First-principles data

SnCu2S3(010) surface in No. 44, slab thickness = 5.7 Å
functional: r²SCAN+SOC
VBM depth below vacuum: 5.23 eV
expt.: SnCu2S3 (Cc): ionisation energy 5.18 eV (powder, photoemission yield spectroscopy)

NiZr2Si3 in No. 69, Sc atom occupying a Zr lattice site (next to 2 Ni and 10 Si), 1/8 substitution
functional: HSE12s+SOC
D(E) averaged from about 0.4 eV below to about 0.4 eV above E_F: 0.244 states/eV per atom

ordered W2.5Mo0.5Al in No. 115
functional: HSE06
ΔE_f: -0.09 eV atom⁻¹

MgHg2Zn2Se5 in I-4m2, Cd substituting for Zn, 1 in 10
functional: r2SCAN
cell parameter a: 4.194 angstrom
lattice parameter c: 29.84 angstrom
average of the 4 shortest interatomic distances from the doping site: 2.651 angstrom
relative change in volume per atom: 0.942 %